At the GGA-PBEsol level, orthorhombic HgHf<sub>2</sub>C (space group Cmcm) shows a cell volume per atom of 16.5 Å^3/atom.
At the vdW-DF2 level, Sc3TiN2 (space group P63/mmc) (at 6 GPa) shows a cell volume per atom of 14.7 Å^3/atom.
According to r²SCAN, monoclinic Ni<sub>10</sub>Pd<sub>4</sub>CoFe (space group C2/m) (uniaxially strained by +1% along [010]) has a cell volume per atom of 12.0 Å^3/atom.
At the SG4 level, ZnPo (space group P63mc) (+3% biaxial strain in the (0001) plane) shows a cell volume per atom of 32.1 Å^3/atom. Experiment gives unstrained ZnPo (F-43m) a volume of 31.39 Å³/atom (diffraction).
According to r²SCAN, monoclinic Al<sub>5</sub>Cu<sub>2</sub>NiCo<sub>2</sub> (space group Cm) has a cell volume per atom of 13.0 Å^3/atom.
At the GGA-PBEsol level, monoclinic Cu<sub>3</sub>PtY<sub>2</sub>La<sub>2</sub> (space group Cm) shows a cell volume per atom of 22.5 Å^3/atom.
At the HSE06 level, orthorhombic Cu<sub>4</sub>Y<sub>3</sub>Ge<sub>4</sub> (space group Immm) (uniaxially strained by -1.5% along [001]) shows a cell volume per atom of 17.5 Å^3/atom.
According to SevenNet-l3i5 (machine-learned potential), Cd2HgTe3 (space group I4/mmm) has a cell volume per atom of 29.1 Å^3/atom.
According to MACE-MPA-0 (machine-learned potential), TiMnSe8 (space group P422) has a cell volume per atom of 23.1 Å^3/atom.
At the SevenNet-0 (machine-learned potential) level, tetragonal In<sub>2</sub>Ba<sub>3</sub>O<sub>6</sub> (space group I4/mmm) shows a cell volume per atom of 18.1 Å^3/atom. Measurements on In2Ba3O6 (I4/mmm) find a volume of 17.33 Å³/atom (diffraction).
At the r²SCAN+D3(BJ) level, orthorhombic C<sub>4</sub>H<sub>12</sub>Si (space group Pnma) (at 6 GPa) shows a cell volume per atom of 6.8 Å^3/atom.
At the r²SCAN level, stannite copper cadmium germanium selenide shows a cell volume per atom of 23.1 Å^3/atom.
According to r²SCAN, tetragonal ordered PbS<sub>0.4</sub>Se<sub>0.2</sub>Te<sub>0.4</sub> (space group I4mm) has a cell volume per atom of 31.2 Å^3/atom.
According to HSE06, rhombohedral ZrBi<sub>2</sub>SnO<sub>6</sub> (space group R3) has a cell volume per atom of 15.4 Å^3/atom.
According to GGA-PBEsol, tetragonal MoZr<sub>2</sub>Ge<sub>2</sub> (space group P4/mbm) (+3% equibiaxial strain in (100)) has a cell volume per atom of 18.1 Å^3/atom.
At the r²SCAN+D3(BJ) level, monoclinic GeCl<sub>3</sub>F<sub>3</sub>Si (space group C2/m) (at 3 GPa) shows a cell volume per atom of 19.4 Å^3/atom.
At the GGA-PBEsol level, orthorhombic AgNb<sub>5</sub> (space group Cmmm) (uniaxially strained by +0.8% along [001]) shows a cell volume per atom of 17.3 Å^3/atom.
At the PET-MAD-S 1.6 (machine-learned potential) level, orthorhombic W<sub>3</sub>Ti<sub>2</sub>Ta<sub>3</sub> (space group Immm) (uniaxially strained by -0.8% along [001]) shows a cell volume per atom of 16.9 Å^3/atom.
At the r²SCAN level, Cs3H2F (space group Cmcm) shows a cell volume per atom of 30.2 Å^3/atom.
According to r²SCAN, tetragonal GaLa<sub>2</sub>Te (space group P4/mmm) has a cell volume per atom of 32.9 Å^3/atom.
At the PBE+U level, tetragonal NiCa<sub>2</sub>AsO<sub>6</sub> (space group I4/m) shows a cell volume per atom of 11.2 Å^3/atom.
At the N12 level, hexagonal GaFe<sub>6</sub>Si (space group P-6m2) shows a cell volume per atom of 11.3 Å^3/atom.
According to GGA-PBEsol, tetragonal AlFe<sub>4</sub>Si<sub>3</sub> (space group P4/mmm) (-0.8% equibiaxial strain in (100)) has a cell volume per atom of 10.3 Å^3/atom.
According to MACE-MPA-0 (machine-learned potential), monoclinic Ni<sub>6</sub>Rh<sub>3</sub>V<sub>2</sub>Ta (space group C2/m) has a cell volume per atom of 12.7 Å^3/atom.